Calculated properties

Formula, Space group, Case, Method, Remark, Result, observed
TlNiS, P21/c, -, r2SCAN+rVV10, -, incompressibility 42 GPa, -
Hf₂SiAs₃, P4̄m2, -, r2SCAN, -, surface energy γ of the lowest-energy face in its most stable termination 0.76 J m-2; WF of the most easily formed facet in its most stable termination 4.88 eV, -
Ag₃PTe₄, Pmn2₁, -, HSE06, -, calculated band gap E_g 0.63 eV, -
orthorhombic ZnGeN2, Pna21, "neutral Zn vacancy, Zn-rich", r2SCAN, -, E_f 5.42 eV, -
Ba2TmNbO6, Fm-3m, -, r2SCAN+rVV10, -, atomic volume 14.7 A^3/atom, -
Sn7GeO16, Immm, -, r2SCAN, -, calculated band gap E_g 1.71 eV, -
Hf2Nb2C3, R-3m, -, PBEsol, -, magnetization M 0.00 μ_B/atom, -
Ag₂HgSe₂, P2₁/c, -, r2SCAN+rVV10, -, mass density 8.49 g/cc; E_compound − E_competing phases 10 meV per atom; cohesive energy 2.66 eV atom⁻¹, -
W₃MoSe₈, P6̄m2, -, optB86b-vdW, -, atomic volume 20.6 A^3/atom, -
Pt₅B₂, C2/c, -, r2SCAN, with spin-orbit coupling, E_compound − E_competing phases 41 meV per atom, -
pyrite-type SnO2, Pa-3, -, HSE06, -, atomic volume 11.0 A^3/atom, SnO2 (P42/mnm): volume = 11.92 Å³/atom (diffraction)
MnCo3Ga2, P4/nmm, -, r2SCAN, -, incompressibility 183 GPa, -